Volume: theory against experiment

CuC4N10H10Cl2 (P-1)
- calculated, r²SCAN+rVV10: 9.9 Å³/atom
- measured: 10.47 Å³/atom (295 K, diffraction)

CeReB4 (Pbam)
- calculated, r2SCAN: 10.68 Å³/atom
- measured: 10.56 Å³/atom (diffraction)

C13H16Ru (P212121)
- calculated, HSE06+D3: 8.617 Å³/atom
- calculated, rVV10: 8.45 Å³/atom
- calculated, PET-MAD-S 1.6+D3(BJ) (machine-learned potential): 8.293 Å³/atom
- measured: 8.90 Å³/atom (150 K, diffraction)

α-Li2Te2O5
- calculated, r²SCAN+rVV10: 13.51 Å³/atom
- calculated, r2SCAN: 14.19 Å³/atom
- calculated, r²SCAN+D4: 13.7 Å³/atom
- measured: 13.79 Å³/atom (diffraction)

Eu2GeSe4 (P21)
- calculated, PBE+U: 29.38 Å³/atom
- calculated, r2SCAN: 28 Å³/atom
- calculated, r²SCAN+rVV10: 27.22 Å³/atom
- measured: 28.02 Å³/atom (diffraction)

KSb4F13 (I4/m)
- calculated, r²SCAN+rVV10: 15.17 Å³/atom
- calculated, r²SCAN+D3: 15.46 Å³/atom
- calculated, HSE06+D3: 15.8 Å³/atom
- measured: 16.42 Å³/atom (diffraction)

Na2Zn2O3 (P21/c)
- calculated, HSE06: 12.85 Å³/atom
- calculated, r2SCAN: 12.69 Å³/atom
- calculated, PBE: 13.29 Å³/atom
- measured: 12.91 Å³/atom (diffraction)

Pr6N3S4Br (Pnma)
- calculated, r2SCAN: 23.24 Å³/atom
- measured: 22.57 Å³/atom (diffraction)

rutile MgF2
- calculated, HSE06: 10.97 Å³/atom
- calculated, PBE0: 10.96 Å³/atom
- calculated, PBEsol: 10.93 Å³/atom
- measured: 10.73 Å³/atom (diffraction)
- measured: 10.88 Å³/atom (diffraction)
- measured: 10.87 Å³/atom (diffraction)

α-SrCr2O4
- calculated, r2SCAN: 12.48 Å³/atom
- calculated, HSE06: 12.47 Å³/atom
- calculated, r²SCAN+U: 12.55 Å³/atom
- measured: 12.51 Å³/atom (diffraction)

KCa4(BO3)3 (Ama2)
- calculated, r2SCAN: 11.65 Å³/atom
- calculated, PBEsol: 11.5 Å³/atom
- measured: 11.73 Å³/atom (296 K, diffraction)
- measured: 11.74 Å³/atom (295 K, diffraction)

C14H16AuS6 (P-1)
- calculated, r²SCAN+rVV10: 11.2 Å³/atom
- measured: 11.90 Å³/atom (293 K, diffraction)